Computed values

Task: estimate the PBE result for MgRuSn<sub>4</sub> (I4/mcm) ((001) biaxial strain, ε = +1.2%).
Answer: strain along the (001) plane normal -0.595 %

Q: What does LAK give for HfZrSiGe (Pm) (+2% biaxial strain in the (001) plane)?
A: The electronic density of states near the Fermi level (within about 0.2 eV) is 0.286 states/eV per atom.

Task: estimate the PBEsol result for Sc<sub>3</sub>AlIn<sub>2</sub>N<sub>6</sub> (P31m) (lattice fixed to that of Ga<sub>3</sub>AlIn<sub>2</sub>N<sub>6</sub>) (remark: without LO-TO splitting).
Answer: ω<sub>max</sub>(Γ) 742 cm⁻¹

Task: estimate the PBE result for layered perovskite K<sub>2</sub>MnF<sub>4</sub> (remark: doubtful: it includes the strain energy of another functional's geometry).
Answer: formation energy per atom -2.57 eV per atom

Task: estimate the PET-OMat-S (machine-learned potential) result for NbAl<sub>2</sub> (I4/mmm).
Answer: atomic volume 16.6 Å3/atom

Task: estimate the MACE-MPA-0 (machine-learned potential) result for CaCuOSe (Pmmm).
Answer: atomic volume 18.7 Å3/atom

Q: What does HSE06@PBE give for ordered W<sub>0.5</sub>Mo<sub>0.5</sub>Se<sub>2</sub> (P-3m1)?
A: The calculated band gap is 1.30 eV.
As measured, W0.5Mo0.5Se2 (monolayer, P63/mmc) has an optical gap of 1.63 eV (monolayer, 12 K, photoluminescence).

Task: estimate the revPBE result for VO2 (I4/mmm).
Answer: electronic density of states near the Fermi level (within about 0.4 eV) 0.423 states/eV per atom, spin polarization P close to the Fermi level 71.31 % and maximum site-projected spin moment 1.010 Bohr magnetons

Task: estimate the SevenNet-l3i5+D3(BJ) (machine-learned potential) result for Cu2InAlTe4 (I-4).
Answer: wavenumber of the lowest-lying optical phonon at the Brillouin zone centre (negative if imaginary) 50.14 cm⁻¹

Q: What does HSE06@PBE give for RbYHf<sub>2</sub>O<sub>6</sub> (P4/mmm) (lattice fixed to that of KYHf<sub>2</sub>O<sub>6</sub>)?
A: The calculated band gap is 4.85 eV.

Q: What does GW (G₀W₀@PBE) give for 2H-CuInO<sub>2</sub> (P6<sub>3</sub>/mmc) ((0001) biaxial strain, ε = -3.6%)?
A: The calculated lowest direct band-gap energy E<sub>dir</sub> is 1.973 eV.

Q: What does rev-vdW-DF2 give for ScGe<sub>2</sub>SbSe<sub>5</sub> (P3m1)?
A: The hole conductivity effective mass (directional harmonic mean) is 0.789 m₀.